DFT results

1. Rb3LuBr6 (R-3, No. 148): HISS mean atomic volume 40.8 Å³/atom
2. RbK2NaI4 (P2/m): TM mean atomic volume 41.6 Å³/atom
3. LuScHf2Ge8 (Cm, No. 8): optB86b-vdW mean atomic volume 18.6 Å³/atom
4. TaNb3Ru2 (Amm2): PBEsol mean atomic volume 16.2 Å³/atom
5. InAlP2 (P3m1, No. 156), external pressure of 4 GPa: GFN1-xTB (tight binding) mean atomic volume 22.6 Å³/atom
6. Ta6O (C2/m, No. 12): SevenNet-0 (machine-learned potential) mean atomic volume 16.7 Å³/atom
7. Ta3W2Cu (P4/mmm, No. 123): HSE06 mean atomic volume 16.3 Å³/atom
8. BaCaF4 (I4_1/amd, No. 141): PET-MAD-S 1.6 (machine-learned potential) mean atomic volume 16.5 Å³/atom
9. PtNi2Si4 (R-3m), at 6 GPa: MACE-MPA-0 (machine-learned potential) mean atomic volume 13.5 Å³/atom
10. Sc3GaPb (Pm-3m): PET-OMAD-S (machine-learned potential) mean atomic volume 25.0 Å³/atom
11. Fr2AgGaF6 (Fm-3m, No. 225), biaxially strained by +0.75% in the (111) plane: HSE03 mean atomic volume 18.4 Å³/atom
12. zinc-blende CdSe (F-43m, No. 216): SevenNet-0 (machine-learned potential) mean atomic volume 30.0 Å³/atom; vs measured: CdSe (P63mc): volume 28.05 Å³/atom (diffraction)
13. Li2CdTi6C3 (Cm, No. 8): PBEsol mean atomic volume 14.5 Å³/atom
14. InB4NAs4 (R3m, No. 160), biaxially strained by -1.2% in the (10-10) plane: PBEsol mean atomic volume 13.8 Å³/atom
15. ZnAc2O4 (I4/mmm, No. 139): LDA mean atomic volume 14.3 Å³/atom
16. hawleyite (CdS): r2SCAN mean atomic volume 25.4 Å³/atom; vs measured: volume 24.81 Å³/atom (diffraction)